When CrMo$_2$VN$_4$ (#187) is calculated with PBEsol, the atomic volume is 8.9 Å³ per atom.
We ran SevenNet-0 (machine-learned potential) on kesterite SnZnCu$_2$Se$_4$ (#82) ((001) biaxial strain, ε = -0.75%) and found that its atomic volume is 23.8 Å³ per atom. As measured, unstrained SnZnCu2Se4 (I-42m) has a volume of 22.93 Å³/atom (diffraction).
We ran PBEsol on InZn$_2$As (#194) (under 2 GPa) and found that its atomic volume is 19.4 Å³ per atom.
When 2H-Ag ((0001) biaxial strain, ε = -3.6%) is calculated with PBE+D3(BJ), the atomic volume is 16.2 Å³ per atom. Experiment gives unstrained Ag (P63/mmc) a volume of 17.81 Å³/atom (diffraction).
When ordered Sc$_{0.5}$In$_{0.5}$N (#166) ((0001) biaxial strain, ε = -1.6%) is calculated with PBEsol, the atomic volume is 11.6 Å³ per atom.
We ran PBE on Ga4AlAsPSb3 (Cm) (+3% uniaxial strain along [001]) and found that its atomic volume is 27.2 Å³ per atom.
When Ni$_2$MgO$_3$ (#164) ((0001) biaxial strain, ε = -2%) is calculated with rigid-ion Morse (force field), the atomic volume is 9.0 Å³ per atom.
When VCuRbN$_2$ (#115) is calculated with PET-OMat-S (machine-learned potential), the atomic volume is 16.4 Å³ per atom.
When Ti$_3$WO$_8$ (#12) ((001) biaxial strain, ε = -1%) is calculated with PBEsol (remark: doubtful), the atomic volume is 10.5 Å³ per atom.
We ran PBE on IrNi2 (I4/mcm) and found that its atomic volume is 13.5 Å³ per atom.
We ran GFN1-xTB (tight binding) on SnSi$_5$C$_6$ (#8) and found that its atomic volume is 11.5 Å³ per atom.
When weberite-type TaY$_3$O$_7$ (#20) ((001) biaxial strain, ε = -1.5%) is calculated with MACE-MPA-0 (machine-learned potential), the atomic volume is 13.4 Å³ per atom. Experiment gives unstrained TaY3O7 (C2221) a volume of 13.17 Å³/atom (diffraction).
When Al$_2$CuAg (#44) is calculated with PET-OMat-S (machine-learned potential), the atomic volume is 15.2 Å³ per atom.
We ran r2SCAN on HgNa$_2$ (#140) and found that its atomic volume is 29.3 Å³ per atom.
When In2TeS (Ima2) is calculated with MACE-MPA-0 (machine-learned potential) (remark: doubtful: it relaxed to a cell whose proportions differ from the given one's by over 8%), the atomic volume is 32.2 Å³ per atom.
When Ru$_3$WO$_8$ (#47) is calculated with r2SCAN, the atomic volume is 10.7 Å³ per atom.
We ran PBEsol on ZnHf$_2$ (#139) and found that its atomic volume is 19.0 Å³ per atom.
We ran PBE+U on AgFeBO3 (P-1) and found that its atomic volume is 11.9 Å³ per atom.
We ran SevenNet-l3i5 (machine-learned potential) on WHfN$_2$ (#164) ((10$\bar{1}$0) biaxial strain, ε = -0.5%) and found that its atomic volume is 11.2 Å³ per atom.
We ran PBEsol on ordered Sn$_{1.5}$Ge$_{1.5}$N$_4$ (#146) and found that its atomic volume is 13.0 Å³ per atom.
We ran r2SCAN on Pd$_3$Ti$_3$GeSi$_2$ (#189) ((0001) biaxial strain, ε = -1.2%) and found that its atomic volume is 14.9 Å³ per atom.
We ran optB88-vdW on AlCsSeTe (#69) (-1.5% strain applied along the [010] axis) and found that its atomic volume is 34.2 Å³ per atom.
When ZnPb$_6$Se$_7$ (#166) (+3.6% strain applied along the [0001] axis) is calculated with PET-OMAD-S (machine-learned potential), the atomic volume is 27.0 Å³ per atom.
We ran MACE-MPA-0 (machine-learned potential) on ordered PbSn$_2$S$_{0.5}$Se$_{2.5}$ (#8) (-1.5% strain applied along the [001] axis) and found that its atomic volume is 28.0 Å³ per atom.